orthorhombic InAlAsSb (Pmm2) by PBE → formation energy from the elements -0.22 eV per atom
vanadium disulfide, isolated sheet, same cell size and shape as TaS2 by WC (remark: doubtful) → work function 6.05 eV
trigonal Cr2MnP3 (P-3m1) by SevenNet-0 (machine-learned potential) (remark: doubtful: it relaxed to a cell whose proportions differ from the given one's by over 8%) → bulk elastic modulus 162 GPa
orthorhombic HZO (Cmmm) by PBEsol → aggregate shear-wave velocity VS 3.670 km/s, Debye temperature from elastic constants 524.6 K
trigonal LiCu2 (P-3m1) by PET-OMat-S (machine-learned potential) → formation energy from the elements -0.02 eV per atom
rutile VO2 (P42/mnm), spins alternating (001) planes by PBE → calculated bandgap energy 0.00 eV [measured: VO2 (phase not stated): optical gap 0.6 eV (semiconducting low-temperature phase, approximate, gradual absorption edge, optical absorption)]
hexagonal diamond silicon (P63/mmc) by spline MEAM (force field) → cell volume per atom 20.0 Å³ per atom [measured: Si (Fd-3m): volume 20.02 Å³/atom (298 K, diffraction)]
triclinic PdPtSe4O10 (P-1) by r2SCAN (remark: doubtful: it includes the strain energy of another functional's geometry) → formation energy from the elements -0.68 eV per atom
cubic LaPt4In (F-43m), +1% biaxial strain parallel to (001) by PBEsol → cell volume per atom 18.7 Å³ per atom
cubic BaTiO3 (Pm-3m), +2.25% shear strain between [110] and [001] by revTPSS → calculated bandgap energy 1.74 eV [measured: unstrained BaTiO3 (Pm-3m): band gap 3.41 eV (thermal gap from high-temperature equilibrium conductivity (above 600 C), conductivity minimum vs PO2)]
wurtzite magnesium telluride, under 6 GPa by PBE → static εr 7.3 [measured: MgTe (β, wurtzite, P63mc) at ambient pressure: static permittivity 6.1]
hexagonal HfZrN2 (P-6m2), +1% uniaxial deformation along [1-100] by PBE → near-Fermi-level density of states (DOS, window half-width ≈ 0.2 eV) 0.267 states/eV per atom, elastic strain energy 1.492 meV per atom, stress along the uniaxial loading direction (positive for tension) 4.233 GPa
cubic perovskite lead metastannate (Pm-3m) by HSE06@PBE → calculated minimum direct band gap 3.804 eV [measured: PbSnO3 (Fd-3m): band gap 2.8 eV (powder, UV-vis diffuse reflectance)]
cubic boron nitride (Fm-3m) by GFN1-xTB (tight binding) → relative energy vs. the wurtzite polymorph 1788 meV per atom
cubic TiMoCoAl (F-43m) by EAM (force field) → bulk elastic modulus 117 GPa
beta-molybdenum monoboride, under 5 GPa by r2SCAN → a-axis length 3.133 Å, length of lattice vector b 8.464 Å, length of lattice vector c 3.070 Å, density 8.711 g/cm^3, nearest-neighbor distance averaged over all atoms 2.073 Å, shortest center-to-vertex distance in the B coordination polyhedron 1.838 Å [measured: MoB (Cmcm): a = 3.142, b = 8.496, c = 3.072 Å (on the paper's own axes); MoB (β, Cmcm) at ambient pressure: density 8.4 g/cm³]
trigonal Ga2Al3BN6 (P3m1) by PBEsol → effective mass of electrons 0.28 mₑ
ZrWSi (Ima2) by PET-OMAD-S (machine-learned potential) → cell volume per atom 16.3 Å³ per atom
monoclinic LiCdMnF6 (C2/c) by r2SCAN → net magnetic moment μ 0.45 μB per atom
HgZnBr4, isolated sheet, same cell size and shape as CdZnBr4 by HSEsol → ionization potential (IP) 7.49 eV
tetragonal BaPd2P2 (P4/mmm) by r2SCAN → near-Fermi-level density of states (DOS, window half-width ≈ 0.2 eV) 0.229 states/eV per atom
Cd2CuGeO4 (Cm) by SevenNet-0 (machine-learned potential) → softest optical mode frequency at q = 0 (negative if unstable) 29.00 cm-1
Ge4NBr4Cl, isolated sheet by SCAN (remark: doubtful) → electron affinity 3.49 eV
InAlO3 (I4/mcm) by LAK (remark: doubtful) → mh* (harmonic average over directions) 2.227 mₑ